DFT results

* V2SSe3 (space group Pmn21), -1.5% (001) biaxial strain: rev-vdW-DF2 net spin moment 0.00 μ_B/atom
* Ti2Ta2Nb2C3 (space group C2/m), [100] axis strained uniaxially by +1.5%: SevenNet-0 (machine-learned potential) average volume per atom 14.0 Å³/atom
* C22H24S4 (space group P-1): r2SCAN+rVV10 reciprocal of the direction-averaged inverse hole effective mass 2.193 mₑ
* C7BrF4N (space group Pna21): rVV10 average volume per atom 13.7 Å³/atom; vs measured: volume 14.34 Å³/atom (180 K, diffraction)
* KAsSn2O6 (space group Amm2), under 6 GPa: DFT (PBEsol) calculated VBM–CBM gap 1.81 eV
* HfV2SiC4 (space group P3m1), under 16 GPa: DFT (r2SCAN) a 3.269 Å, c-axis lattice parameter 9.673 Å, ρ 6.614 g/cm3, nearest-neighbor distance averaged over all atoms 1.903 Å, minimum distance from Si to its nearest neighbors 1.809 Å, distance from silicon to the furthest atom in its first coordination sphere 1.952 Å
* YInCO (space group R-3m): DFT (PBEsol) lowest q = 0 optical phonon frequency ν_opt (minus sign if imaginary) 64.74 cm^-1
* Hf4N3 (space group R-3m), +3% (0001) biaxial strain: TM density of states within about 0.2 eV of the Fermi energy 0.340 states/eV per atom
* ZrB (space group Pnma): hybrid DFT (HSE06) average volume per atom 13.4 Å³/atom
* FeV2S6 (space group C2/m), -1% uniaxial strain along [010]: optPBE-vdW density of states within about 0.2 eV of the Fermi energy 0.386 states/eV per atom
* MgZn4STe4 (space group I-4m2), [110] axis strained uniaxially by +3%: mTASK calculated Eg^dir 2.727 eV
* HfZrSi2 (space group P4/mmm), +1% uniaxial strain along [100]: DFT (PBEsol) (remark: without LO-TO splitting) highest phonon wavenumber at q = 0 (without LO–TO splitting) 366 cm^-1